DFT-HSE06 gives LaPtIn3 (I4mm) a density of states within about 0.2 eV of the Fermi level of 0.401 states/eV per atom.
Experiment gives SnWO4 (P213) a band gap of 2.6 eV (β, cubic). ωB97X gives β-SnWO$_4$ a calculated smallest direct gap of 9.554 eV.
rMGGAC predicts that ordered Al$_{0.25}$In$_{0.75}$As$_{0.25}$Sb$_{0.75}$ (Pmm2) has a mean electron effective mass of 0.14 electron masses.
SCAN+rVV10 predicts that CsInBr3 (Fm-3m) has a formation energy of -1.56 eV per atom.
PET-OMat-S (machine-learned potential) predicts that orthorhombic ZrTaNiSi₃ (#38) has a formation energy of -0.48 eV per atom.
HISS gives AlB4As5 (R3m) a calculated band gap of 0.78 eV.
r2SCAN+rVV10 gives MoZrW$_2$S$_8$ (P3m1) a density of 5.887 g/cm³, a mean distance to the nearest neighbour of 2.446 Å, a lattice constant a of 3.262 Å, a lattice constant c of 24.84 Å and a mean distance from the Zr site to its 6 nearest neighbours of 2.505 Å.
DFT-r2SCAN gives ordered Rb$_{0.25}$K$_{0.5}$Na$_{0.25}$Br (P2/m) a calculated smallest direct gap of 4.818 eV.
DFT-r2SCAN gives CdRbAsBr$_3$Cl$_3$ (P1) a calculated band gap of 3.46 eV.
DFT-PBEsol predicts that BaAuSi3 (I4mm) has a lowest optical phonon at the zone centre (negative if imaginary) of 102.8 cm⁻¹, a resistivity from phonons at 300 K (in the basal plane) of 11.74 μΩ cm, a resistivity from phonons at 300 K (along c) of 56.57 μΩ cm, an electron-phonon coupling constant λ of 0.343 and an electrons' mean free path at 300 K of 12.02 nm.
DFT-PBEsol predicts that NaNO2 (C2) has a mean distance from the Na site to its 8 nearest neighbours of 2.553 Å.
Measurements on FeBiO3 (R3c) find an ordered moment of 3.9 μB (for Fe, give or take 0.2, including the spin that spreads onto neighbouring oxygen, at 5 K, by inelastic neutron scattering, on a single crystal). DFT-PBEsol gives R-phase FeBiO$_3$ (ε_[0001] = -0.5%, uniaxial) a largest spin moment on one atom of 3.517 μB, an energy relative to the unstrained cell of 0.117 meV/atom and a uniaxial stress, positive in tension of -0.609 GPa.
DFT-PBEsol predicts that AuAg$_3$La$_2$Si$_4$ (C222) has a bulk modulus of 111 GPa.
r2SCAN+D3(BJ) gives V$_3$HfN$_4$ (I4/mmm) a volume of 9.4 Å³ per atom.
DFT-HSE06 gives Rb2CdI3Cl (Immm) a calculated band gap of 2.80 eV.
DFT-PBEsol gives Tl3VO4 (Imm2) (+1.5% uniaxial strain along [100]) a lowest optical phonon at the zone centre (negative if imaginary) of 21.00 cm⁻¹, a mean electronic relative permittivity of 5.817 and a long-wavelength refractive index (mean over directions) of 2.412.
HISS predicts that SnIn$_3$AgAu (Pmm2) (remark: without LO-TO splitting) has a highest zone-center phonon frequency of 149 cm⁻¹.
DFT-HSE06 predicts that Au2ZnGeS4 (I-42m) has a volume of 21.3 Å³ per atom.
PET-OMat-S (machine-learned potential) gives RbBaAs (P63/mmc) a shear modulus (Hill average) of 13.65 GPa, a Young's modulus (Hill average) of 34.31 GPa, an elastic constant C11 of 41.89 GPa, an elastic constant C12 of 23.20 GPa, an elastic constant C13 of 13.05 GPa and an elastic constant C33 of 33.64 GPa.
DFT-PBEsol predicts that HgPdF$_6$ (R$\bar{3}$) has a mean electron effective mass of 2.76 electron masses.
MACE-MPA-0+D3(BJ) (machine-learned potential) gives ordered LiZnAs$_{0.75}$P$_{0.25}$ (Cm) a transverse speed of sound in a polycrystal of 2.446 km/s and an elastic Debye temperature of 324.6 K.
Experiment gives Cu3PSe4 (Pmn21) a volume of 20.39 Å³/atom (diffraction). DFT-PBEsol gives Cu3PSe4 (P-43m) a volume of 20.1 Å³ per atom.
DFT-PBEsol gives Hf2CdC (R3m) a density of states within about 0.2 eV of the Fermi level of 0.578 states/eV per atom and a mean Fermi velocity of 3.379 10⁵ m/s.
DFT-PBEsol gives GeSi5 (P3m1) a volume of 20.4 Å³ per atom.
DFT-r2SCAN gives AlBa$_2$AsO$_6$ (Fm$\bar{3}$m) a formation energy of -2.53 eV per atom.
DFT-r2SCAN predicts that NiCrBaAs$_2$ (I$\bar{4}$m2) (+3.6% biaxial strain parallel to (100)) (remark: doubtful) has a calculated band gap of 0.00 eV.
In the lab, SnCdCu2S4 (stannite, I-42m) at ambient pressure shows a band gap of 1.29 eV (direct). SCAN predicts that stannite SnCdCu$_2$S$_4$ (3 GPa) has a calculated smallest direct gap of 0.397 eV.
DFT (LDA) gives Zr$_2$Hf$_3$Sc (P$\bar{6}$2m) a density of states within about 0.2 eV of the Fermi level of 0.707 states/eV per atom.
PET-OMat-S (machine-learned potential) predicts that RhFeHf$_2$ (P4/mmm) has a bulk modulus of 167 GPa.
MACE-MPA-0 (machine-learned potential) gives Ta$_3$HfC$_2$N$_2$ (P3m1) (remark: without LO-TO splitting) a highest zone-center phonon frequency of 452 cm⁻¹.
SCAN predicts that Zn$_2$LaP$_2$ (I4/mmm) (cell parameters taken from LaCu$_2$P$_2$) has a density of states within about 0.2 eV of the Fermi level of 0.303 states/eV per atom.
TPSS predicts that Al$_3$P$_2$Sb (P3m1) (-2.4% [11$\bar{2}$0] uniaxial strain, lateral dimensions fixed) has an energy relative to the unstrained cell of 5.808 meV/atom and a uniaxial stress, positive in tension of -3.293 GPa.